First-principles data

GGA-PBEsol run on tetragonal MgZn2SSe2 [I-4m2] finished: electron band mass = 0.15 m0
PET-OMAD-S (machine-learned potential) run on rhombohedral ZnSiN2 (zinc silicon nitride) [R3m] finished: compression modulus = 183 GPa
r²SCAN run on La2Se2S [P-3m1] finished: theoretical energy gap = 2.16 eV
DFT-LDA run on cubic NbRuSi [F-43m] finished: compression modulus = 207 GPa
GGA-PBEsol run on B2 RuAl [Pm-3m] finished: density of states N(E) averaged over approximately EF ± 0.2 eV = 0.772 states/eV per atom, ⟨vF⟩ = 5.696 10⁵ m/s, direction-averaged Drude plasma frequency = 7.848 eV, direction-averaged ρλ = 5.551 10⁻¹⁶ Ω m²
GGA-PBEsol run on InAl3P4 [P-4m2] finished: elastic stiffness c13 = 63.10 GPa, elastic stiffness c33 = 116.8 GPa, elastic stiffness c44 = 54.19 GPa, νH = 0.282, empirical Vickers hardness estimate = 6.288 GPa, polycrystalline longitudinal sound velocity = 6.683 km/s
LAK run on PtAuCu6 [Fm-3m] finished: theoretical energy gap = 0.00 eV
r²SCAN run on tetragonal Ti2TaNbC4 [P4/mmm] finished: density of states N(E) averaged over approximately EF ± 0.2 eV = 0.292 states/eV per atom, Hill-averaged shear modulus GH = 222.7 GPa, Hill Young's modulus EH = 534.4 GPa, elastic stiffness c11 = 587.7 GPa, elastic stiffness c12 = 177.8 GPa, elastic stiffness c13 = 121.5 GPa
r2SCAN+D3(BJ)-ATM run on Mo2IrCu [Pmm2] finished: ΔHf = -0.05 eV per atom
PET-OMAD-S (machine-learned potential) run on trigonal TaNbC2 [P-3m1] finished: volume = 11.4 Å3/atom
PET-OMAD-S (machine-learned potential) run on rhombohedral Bi [R-3m] finished: Hill-averaged shear modulus GH = 14.36 GPa, Hill Young's modulus EH = 37.80 GPa, elastic stiffness c11 = 61.82 GPa, elastic stiffness c12 = 24.42 GPa, elastic stiffness c13 = 25.76 GPa, elastic stiffness c33 = 39.58 GPa [experimental value: shear modulus 11.8 GPa (291 K), Young's modulus 31.7 GPa (in tension), C11 63.7 GPa (single crystal, 295 K), C12 24.9 GPa (single crystal, 295 K), C13 24.7 GPa (single crystal, ultrasonic pulse echo), C33 38.2 GPa (single crystal, 295 K)]
MACE-MPA-0 (machine-learned potential) run on orthorhombic ZrTaSi [Ima2] finished: lowest ω_opt(Γ) (< 0 if imaginary) = 69.39 cm⁻¹